Calculated properties

In the lab, Ge (Fd-3m) at ambient pressure shows a volume of 22.64 Å³/atom (298 K, diffraction). Within PET-MAD-S 1.6 (machine-learned potential), germanium-I (at 1 GPa) is found to have a cell volume per atom of 23 Å³/atom. Within PBEsol, NaTaP2 (sodium tantalum phosphide) in R-3m is found to have an E_form of -0.5 eV per atom. Ti2HfCN2 in I4/mmm was studied in PBEsol, where its E_form equals -1.6 eV per atom. Zn4Te3O in P-43m was studied in PBEsol, where its ΔE_mix vs. F-43m ZnTe and F-43m ZnO equals 188.8 meV atom⁻¹. molybdenum phosphide (MoP) in P-6m2 (at 4 GPa) was studied in PBEsol, where its ρ(300 K) equals 10 uOhm cm. Within GFN1-xTB (tight binding), InAl2P2As in P3m1 (remark: without LO-TO splitting) is found to have a highest phonon wavenumber at q = 0 (without LO–TO splitting) of 413 1/cm. Within PBEsol, NbCu3 in Pm-3m is found to have a calculated density of 8.776 g/cm³, a mean nearest-neighbor separation of 2.667 Å, an a of 3.772 Å and a mean distance between the copper site and the 12 closest atoms of 2.667 Å. Within PET-OMat-S (machine-learned potential), intermetallic PtCuAl in P3m1 is found to have a Voigt–Reuss–Hill shear modulus of 48.48 GPa, an E_VRH of 130.7 GPa, a c11 of 192.9 GPa, a c12 of 110.0 GPa, a c13 of 108.8 GPa and a c33 of 265.1 GPa.